{"compound": "Cs3PS3", "space_group": "R3m", "method": "MS0", "calculated minimum direct band gap [eV]": 3.190}
{"compound": "hafnium titanium sulfide (HfTi4S10)", "space_group": "C2/m", "method": "GW (G₀W₀@r2SCAN)", "calculated minimum direct band gap [eV]": 1.098}
{"compound": "Mg2Zn3S3Se2", "space_group": "R3m", "method": "HISS+SOC", "calculated minimum direct band gap [eV]": 3.272}
{"compound": "scandium aluminum nitride (Sc2AlN3)", "space_group": "C2/m", "method": "r2SCAN+rVV10", "calculated minimum direct band gap [eV]": 1.692}
{"compound": "magnesium cadmium selenide (MgCd2Se3)", "space_group": "P63mc", "method": "GW (G₀W₀@r2SCAN)", "calculated minimum direct band gap [eV]": 2.233}
{"compound": "Pb2Sn2HgS5", "space_group": "Cm", "method": "TASK", "calculated minimum direct band gap [eV]": 1.381}
{"compound": "indium gallium aluminum arsenide (InGa2AlAs4)", "space_group": "Pmm2", "system": "+1.6% biaxial strain in the (100) plane", "method": "HSE06", "calculated minimum direct band gap [eV]": 0.993, "total energy per atom referenced to zero strain [meV atom⁻¹]": 5.633, "average in-plane normal stress (+ tensile, − compressive) [GPa]": 2.284}
{"compound": "lead titanium oxide (Pb2Ti3O8)", "space_group": "C2/m", "system": "+1% biaxial strain in the (010) plane", "method": "HSE06", "calculated minimum direct band gap [eV]": 3.139}
{"compound": "BaAl2O4", "space_group": "P6322", "system": "-1.5% uniaxial strain along [1-100]", "method": "B3LYP+SOC", "calculated minimum direct band gap [eV]": 6.066, "total energy per atom referenced to zero strain [meV atom⁻¹]": 1.283, "uniaxial normal stress (compression negative) [GPa]": -1.802, "measured": "unstrained BaAl2O4 (P63): band gap = 5.8 eV (approximate)"}
{"compound": "sodium actinium yttrium sulfide (Na2AcYS4)", "space_group": "P2/m", "system": "at 6 GPa", "method": "M06-SX", "calculated minimum direct band gap [eV]": 3.387}
{"compound": "lanthanum orthoniobate", "space_group": "P4/nbm", "method": "Hartree-Fock", "calculated minimum direct band gap [eV]": 14.00, "measured": "LaNbO4 (monoclinic fergusonite, C2/c): band gap = 4.35 eV (powder, UV-vis diffuse reflectance)"}
{"compound": "calcium lead gallium oxide (CaPb3Ga4O10)", "space_group": "P1", "method": "GW (G₀W₀@r2SCAN)", "calculated minimum direct band gap [eV]": 2.945}
{"compound": "K3ClI2", "space_group": "P-3m1", "method": "HSE06", "calculated minimum direct band gap [eV]": 4.813}
{"compound": "GeSiO4", "space_group": "Cmmm", "system": "+2% biaxial strain in the (001) plane", "method": "GAM", "calculated minimum direct band gap [eV]": 2.693}
{"compound": "Cs2AgRhF6", "space_group": "Fm-3m", "method": "HSE06", "calculated minimum direct band gap [eV]": 3.579}
{"compound": "BaSrScNbO6", "space_group": "Cm", "system": "+1% biaxial strain in the (001) plane", "method": "HSE06", "calculated minimum direct band gap [eV]": 4.312}